When 3R-AlAgO2 (biaxially strained by +1% in the (0001) plane, cell otherwise fixed) is calculated with HSE06 hybrid DFT, the calculated energy band gap is 2.8 eV. When unstrained AlAgO2 (3-layer polytype, R-3m) is measured, the band gap is 3.2 eV (powder, diffuse reflectance).
We ran HSE06 hybrid DFT on Hf3Sb [#223] (fixed Ti3Sb cell) and found that its calculated energy band gap is 0.0 eV.
We ran B1WC on SnAuAgLi2S4 [#23] and found that its calculated energy band gap is 1.9 eV.
We ran HSE06 hybrid DFT on cubic Ni4N (biaxial ε∥ = +2.4%, (001) plane) and found that its calculated energy band gap is 0.0 eV.
When HgMn3Te4 [#1] (-1.5% uniaxial strain parallel to [010]) is calculated with r2SCAN meta-GGA, the calculated energy band gap is 1.5 eV.
When SrAgCu2 [R-3m] is calculated with HSE06 hybrid DFT, the calculated energy band gap is 0.0 eV.
When Al2ScN3 [#119] (-1.5% uniaxial strain parallel to [100]) is calculated with r2SCAN meta-GGA, the calculated energy band gap is 2.8 eV.
We ran MS1 on Ga5InP3Sb3 [#156] (fixed InAl5P3Sb3 cell) and found that its calculated energy band gap is 0.0 eV.
We ran GW (G0W0 from PBEsol) on fluorite-type FeSi2 (biaxial ε∥ = +3.6%, (001) plane) and found that its calculated energy band gap is 0.0 eV. Experimentally, unstrained FeSi2 (beta (orthorhombic), Cmce) has a band gap of 0.81 eV (single crystal, 70 K, optical transmission).
We ran HSE06 hybrid DFT on B5PAsSb3 [R3m] (+1.5% biaxial strain in the (10-10) plane, other dimensions held) and found that its calculated energy band gap is 1.0 eV.
We ran HISS+SOC on PbHgTeSe [#25] and found that its calculated energy band gap is 0.3 eV.
We ran DFT (PBEsol) on ZnCdMgS3 [#156] (biaxially strained by -3.6% in the (0001) plane, cell otherwise fixed) and found that its calculated energy band gap is 1.8 eV.